First-principles data

We ran DFT (LDA) on silver substituting for indium in D019 InTi$_{3}$ (space group P6$_{3}$/mmc) (substituted fraction x = 1/6) and found that its density of states within about 0.4 eV of the Fermi level is 1.262 states/eV per atom.

We ran RPBE on the (0 1 0) face of pyrite-type palladium diselenide (12.5 Å thick film) (remark: doubtful: it includes the strain energy of another functional's geometry) and found that its surface energy is -0.1 J/m2.

When the (100) surface of TeSe5 (space group C2) (15.8 Å film) is calculated with DFT-PBEsol, the surface energy is 0.4 J/m2.

We ran DFT-PBEsol on an atomically thin sheet of 1T-niobium disulfide (space group P$\bar{3}$m1) (2 ML) and found that its density of states within about 0.2 eV of the Fermi level is 0.585 states/eV per atom.

Measurements on C (graphene, P63/mmc) find a work function of 4.34 eV (monolayer, film). When an atomically thin sheet of graphite (carbon) (space group P6$_{3}$/mmc) (1L) is calculated with vdW-DF2, the work function is 4.5 eV.

When Zn$_{10}$S$_{6}$TeSe$_{3}$ (space group P1) is calculated with DFT (r2SCAN), the hole mass (harmonic mean over directions) is 0.390 m_e.

When the (010) surface of W3Mo2 (space group Fmmm) (6.7 Å film) is calculated with DFT-PBEsol, the mean distance to the nearest neighbour is 2.661 Å, the distance between the film's outermost nuclei is 4.305 Å and the shortest distance between two atoms is 2.656 Å.

Experimentally, HfS0.5Se1.5 (alloy, P-3m1) has a band gap of 1.35 eV (300 K, optical absorption edge). We ran hybrid DFT (HSE06) on ordered HfS$_{0.5}$Se$_{1.5}$ (space group P3m1) and found that its calculated widest gap near the Fermi level is 0.966 eV and its calculated gap between filled and empty levels is 0.966 eV.